Calculated properties

1. ReSnS4, 2D sheet: GGA-PBE vacuum work function 5.53 eV
2. trigonal Al2Ga3In3As8 [P3m1]: PET-OMat-S (machine-learned potential) B0 55 GPa
3. trigonal Al3As2Sb [P3m1], -1.5% biaxial strain in the (11-20) plane: GGA-PBE average volume per atom 25.2 Å^3/atom
4. hcp Cd [P63/mmc], -4.5% biaxial strain in the (10-10) plane: GGA-PBEsol lowest zone-center optical phonon frequency (negative if imaginary) 13.36 cm^-1
5. monoclinic Co7PtGe7Si [Cm], -1% biaxial strain in the (010) plane: r2SCAN+rVV10 average volume per atom 12.9 Å^3/atom
6. trigonal SiSn [P3m1]: LDA c44 29.90 GPa, ν (Hill average) 0.257, empirically estimated Vickers hardness 5.623 GPa, vL (polycrystal) 4.986 km s⁻¹, speed of sound (shear waves, polycrystal) 2.852 km s⁻¹, Debye temperature from elastic wave velocities 316.0 K
7. trigonal GaAlCu2Se4 [P-3m1]: PBEsol0 calculated band gap 1.73 eV [expt.: CuAl0.5Ga0.5Se2 (alloy): band gap = 2.21 eV (single crystal, 10 K, from A exciton series, wavelength-modulated reflectivity)]
8. tetragonal SnAuAg [I4/mmm], -3% uniaxial strain along [110]: GGA-PBEsol average volume per atom 19.6 Å^3/atom
9. LiNbO3-type ZnSnO3 [R3c]: rigid-ion Morse (force field) average volume per atom 11.0 Å^3/atom
10. hexagonal Ni2AsBr [P-6m2], on the lattice of Ni2PBr: GGA-PBE electronic density of states near the Fermi level (within about 0.2 eV) 0.819 states/eV per atom, mean carrier speed at the Fermi energy 2.739 10⁵ m/s
11. BAs, 2D sheet: GGA-PBE (remark: without LO-TO splitting) highest Γ-point phonon frequency 815 cm^-1
12. monoclinic SiGe [Pm]: HSE06@PBE calculated minimum direct band gap 0.920 eV
13. tetragonal Mo3W [P4/mmm], -0.75% biaxial strain in the (001) plane: EAM (force field) average volume per atom 15.6 Å^3/atom
14. orthorhombic Pb2SrBaO6 [Pmma], Pmma order with 33% unlike pairs: r²SCAN calculated band gap 0.48 eV
15. Zr2Ti2Hf3Si5 [C2], at 6 GPa: GGA-PBE electronic density of states near the Fermi level (within about 0.4 eV) 0.687 states/eV per atom
16. rhombohedral Al3GaP3As [R3m], +2.4% uniaxial strain along [0001], other dimensions held: r2SCAN+D3(BJ) calculated minimum direct band gap 2.202 eV
17. Li2SrNb2O7 [I4/mmm], +1.5% uniaxial strain along [001]: HSE06@PBE calculated band gap 3.48 eV
18. rhombohedral TiZrNi2O6 [R3]: PW91 maximum site-projected spin moment 1.577 μB
19. wurtzite CuCl, +1% biaxial strain in the (0001) plane: SevenNet-l3i5 (machine-learned potential) strain energy 0.790 meV/atom, ⟨σ∥⟩ (tension positive) 0.652 GPa
20. HfO2 [P42/nmc], +2% biaxial strain in the (001) plane: GW (G0W0@PBE) calculated band gap 5.78 eV [expt.: unstrained HfO2 (phase not stated): band gap = 5.8 eV]
21. trigonal Zn3CdTe4 [P3m1], +2.4% biaxial strain in the (0001) plane, other dimensions held: PBE0@PBE calculated minimum direct band gap 2.373 eV
22. tetragonal PbCsIBr2 [P4/mmm], on the lattice of CsPbICl2: r²SCAN avg. NN distance rNN 3.152 Å, ⟨dNN⟩ (Br site, 2-fold coordination) 2.848 Å
23. tetragonal NiCoFe [I4mm]: GGA-PBE electronic density of states near the Fermi level (within about 0.2 eV) 1.108 states/eV per atom, mean carrier speed at the Fermi energy 2.665 10⁵ m/s, spin polarization near the Fermi level -65.84 %, maximum site-projected spin moment 2.537 μB
24. cubic perovskite BiKO3, at 2 GPa: MACE-MPA-0 (machine-learned potential) Voigt–Reuss–Hill shear modulus 53.55 GPa, VRH-averaged elastic modulus E 132.4 GPa, ν (Hill average) 0.237, vL (polycrystal) 4.962 km s⁻¹, speed of sound (shear waves, polycrystal) 2.914 km s⁻¹, Debye temperature from elastic wave velocities 385.0 K
25. rhombohedral Ga3In3Sc2O12 [R3]: RPBE (remark: doubtful) directional harmonic mean hole mass ⟨1/mh*⟩⁻¹ 2.411 mₑ
26. trigonal Mo2S3Se [P3m1], -0.5% uniaxial strain along [11-20]: GFN1-xTB (tight binding) (remark: doubtful: it relaxed to a cell whose proportions differ from the given one's by over 8%) strain energy 0.181 meV/atom, tension-positive uniaxial stress -0.647 GPa
27. orthorhombic HfPbS3 [Pnma], -1% uniaxial strain along [010]: GGA-PBE average volume per atom 24.9 Å^3/atom [expt.: unstrained HfPbS3 (Pnma): volume = 23.40 Å³/atom (diffraction)]
28. Ni5Si3 [Cmmm]: GGA-PBE B0 202 GPa
29. tetragonal NbTaK2O6 [P4/mmm]: WC calculated band gap 1.59 eV [expt.: KTa0.5Nb0.5O3 (alloy): band gap = 3.6 eV]
30. rutile-type VF2, -0.5% biaxial strain in the (001) plane: GGA-PBEsol average volume per atom 12.1 Å^3/atom [expt.: unstrained VF2 (P42/mnm): volume = 12.44 Å³/atom (diffraction)]
31. tetragonal TiZrO4 [I-4m2], +2% biaxial strain in the (001) plane: rigid-ion Morse (force field) strain energy 12.60 meV/atom, ⟨σ∥⟩ (tension positive) 7.625 GPa
32. monoclinic SnGe3Si2N8 [Pm]: LDA (remark: doubtful: it includes the strain energy of another functional's geometry) formation energy per atom -0.74 eV atom⁻¹